DFT results

* FeRh4RuTi6 (I4/mmm): vdW-DF-C09 (remark: doubtful: it includes the strain energy of another functional's geometry) E_form -0.72 eV atom⁻¹
* AsAu2Cs4Sb (Amm2): r²SCAN harmonic mean of the directional hole effective masses 1.135 mₑ
* AlBGaP3 (P3m1): AM05 volume 17.3 Å³/atom
* BaCaCuGe (R3m): GGA-PBEsol elastic stiffness coefficient c13 9.31 GPa, elastic stiffness coefficient c33 28.23 GPa, elastic stiffness coefficient c44 2.87 GPa, Drude plasma energy ħω_p averaged over directions 2.662 eV, Drude ħω_p (ab-plane component) 3.034 eV, c-axis Drude plasma frequency 1.687 eV
* C2SSeV4 (P-6m2), same cell size and shape as Ti4C2SSe: LDA electronic density of states near the Fermi level (within about 0.2 eV) 0.762 states/eV per atom
* AgMnPt (I4mm): GGA-PBEsol computed energy band gap 0.00 eV
* Ag2BiGaSe4 (I-4): GGA-PBEsol m_e* 0.38 mₑ
* Mg4Se2SnTe3 (R3m), biaxially strained by -1% in the (0001) plane: PET-OMat-S (machine-learned potential) volume 25.2 Å³/atom
* SrGa5 (P6/mmm): GGA-PBEsol E_form -0.30 eV atom⁻¹
* wurtzite InP (P63mc), -2.4% uniaxial strain along [11-20]: MACE-MPA-0 (machine-learned potential) strain-induced change in total energy 3.682 meV atom⁻¹, σ (uniaxial, tension positive) -1.859 GPa
* CuI (copper iodide) (F-43m), same cell size and shape as CuAt: PBEsol+SOC computed energy band gap 0.72 eV; vs measured: unstrained CuI (F-43m): band gap = 2.95 eV
* Al2CuPt (Cm): SevenNet-0 (machine-learned potential) bulk modulus K 136 GPa
* CaGeSe4Tl2 (I-42m): MACE-MPA-0 (machine-learned potential) (remark: without LO-TO splitting) highest phonon wavenumber at q = 0 (without LO–TO splitting) 235 cm⁻¹
* Cl5CrFW (P1): HISS (remark: not the ground state) highest spin moment of any atom 2.592 Bohr magnetons
* BeMg2Te4Zn (P-42m): r2SCAN+D3(BJ)-ATM low-frequency dielectric constant 8.5
* Mo3Se8W (P-6m2): optB86b-vdW E_form -0.65 eV atom⁻¹
* GaIn2LuO6 (P-6m2): r²SCAN ρ 7.414 g/cm³, mean nearest-neighbour (NN) spacing 2.065 Å, a-axis lattice constant 3.469 Å, length of lattice vector c 12.26 Å, average of the 5 shortest interatomic distances from the Lu site 2.095 Å
* BiO4Rb2Sb (C2): PBEsol+D3(BJ) m_e* 0.98 mₑ
* L12 AlCu3 (Pm-3m): EAM (force field) volume 13.3 Å³/atom
* GeTe2 (germanium ditelluride) (P42/mnm): r²SCAN volume 30.7 Å³/atom
* B6Hf2Y (P6/mmm): GGA-PBEsol E_form -0.92 eV atom⁻¹
* CGe3NbSi3 (Pmm2): PET-MAD-S 1.6 (machine-learned potential) shear modulus (VRH average) 36.91 GPa, Hill-averaged Young's modulus 98.76 GPa, Voigt-Reuss-Hill Poisson ratio ν_VRH 0.338, aggregate compressional wave velocity V_P 5.824 km s⁻¹, polycrystalline transverse sound velocity 2.882 km s⁻¹, Debye temperature from elastic wave velocities 360.8 K
* Fe2Na2OTe2 (I4/mmm): HSE E_form -1.00 eV atom⁻¹
* CdGaSc2 (Fm-3m), same cell size and shape as Sc2ZnGa: r²SCAN electronic density of states near the Fermi level (within about 0.2 eV) 0.702 states/eV per atom, average electron speed at the Fermi level 2.877 10⁵ m/s
* BrCsIRb (Imm2): GGA-PBEsol volume 47.3 Å³/atom
* Nb4S3Se5 (P3m1), -2.4% uniaxial strain along [1-100]: r2SCAN+D3(BJ) lowest Γ-point phonon frequency excluding acoustic modes (imaginary reported as negative) 11.38 cm⁻¹
* AsIrTe (Pmn21): SCAN0 computed min. direct gap 2.844 eV
* K2Li2Se4Ti (C222), sheared by +1.5% between the [100] and [001] axes: HSE computed min. direct gap 2.703 eV
* C4Hf3Zr (I4/mmm): LDA electronic density of states near the Fermi level (within about 0.2 eV) 0.141 states/eV per atom
* Mg5S2SeTe2 (R3m): r2SCAN+D3(BJ)-ATM harmonic mean of the directional hole effective masses 0.538 mₑ
* Al4AsP2Sb (I-42m): GGA-PBEsol (remark: without LO-TO splitting) highest phonon wavenumber at q = 0 (without LO–TO splitting) 398 cm⁻¹
* Cl5CuFr2 (P4/mmm): GGA-PBEsol volume 32.6 Å³/atom